DFT results

With r2SCAN+rVV10, we obtain for the Fe interstitial (Fe_{i}) in ordered MgTe0.5Se0.5 [R3m] a binding energy of one added Fe atom of -3.04 eV, a volume that one added Fe atom takes up of 3.9 Å³ and a change of the cell's net moment with one Fe atom added of 2 μB.
Calculations on CaZn7O8 [P3m1] with hybrid DFT (HSE06) yield a calculated band gap of 2.8 eV.
With hybrid DFT (HSE06), we obtain for chalcopyrite zinc tin phosphide [I-42d] a calculated band gap of 1.7 eV. As measured, it has a band gap of 1.64 eV (chalcopyrite, photoelectrochemical measurement).
Calculations on the (105) surface of Fe5AlSi4 [P4/mmm] (no spin) with DFT-PBEsol yield a work function of 5.0 eV.
Calculations on a (110)-oriented TiNbC surface [Imma] with the study of adsorption in HSE06 (starting from r2SCAN's structures) yield an adsorption energy of H by HSE06 of -0.975 eV.
With r2SCAN+rVV10, we obtain for the (0001) surface of ZnHfB4C16N16 [P-3m1] a surface energy of 0.2 J/m2.
Calculations on AgPt8Sn7S8 [P1] with DFT (r2SCAN) yield a volume of 19 Å³/atom.
With DD-RSH-CAM, we obtain for Bi3AlO6 [Cmc2_1] a calculated band gap by DD-RSH-CAM of 4.08 eV.
Calculations on CsCu2VSe4 [Ama2] with DFT (r2SCAN) yield an energy of formation of -0.9 eV/atom.
Calculations on a neutral Ge vacancy (VGe) in GeSiTe3 [P1] with r2SCAN+rVV10 yield a change of the net moment by a vacancy of 0.00 μB.
With r2SCANh, we obtain for Sr15CdIn16O40 [P1] a calculated band gap of 2.1 eV.
Calculations on MgMoN2 [P6_3/mmc] with hybrid DFT (HSE06) yield an energy of formation of -0.9 eV/atom.
With HSE06+D3, we obtain for CuAlTeSe [Cc] a calculated least direct gap of 2.41 eV, a calculated band gap with spin-orbit coupling of 2.30 eV, a density of 5.25 g/cm³ and an energy above competing phases of 16 meV/atom.
With the study of doping limits (r2SCAN+rVV10, against HSE06's band edges), we obtain for In2GeTe [I-42d] a n-type doping limit below the conduction-band bottom of -0.41 eV, a p-type doping limit above the valence-band top of 0.15 eV and a higher doping limit of 0.15 eV.
With DFT (r2SCAN), we obtain for NaErP2S6 [P-1] a density of 3.30 g/cm³ and an energy above competing phases of -30 meV/atom.
With DFT (r2SCAN), we obtain for the Al interstitial (Al_{i}) in gamma-C2S [Pnma] a change of the cell's net moment with one Al atom added of 0.00 μB.